formula; space group; system; experiment; functional; remark; result
InBiO3; Pnma, no. 62; -; volume 13.99 Å³/atom (diffraction); DFT (PBE); -; average volume per atom 14.2 Å3/atom
ordered Mg0.25Cd0.25Zn0.5O(010) slab; Amm2, no. 38; film thickness 7.9 Å; -; WC; -; ionization energy 5.63 eV
MgHgZn2S4; P3m1; N substituting for S (next to 1 Hg and 3 Zn), 6.25% N; -; DFT (PBEsol); doubtful: the moment doesn't fit the electron count, so bands are partly filled on this k-mesh; "net spin magnetization integrated over the cell 0.554 μB; maximum local spin moment 0.064 μB"
ordered Hf0.5Zr0.5N(11-20) slab; P-6m2, no. 187; film thickness 9.4 Å; -; DFT (PBEsol); -; "average nearest-neighbor distance 2.169 Å; z_max − z_min of the slab's atomic positions 7.856 Å; minimum distance between any two atoms 2.067 Å"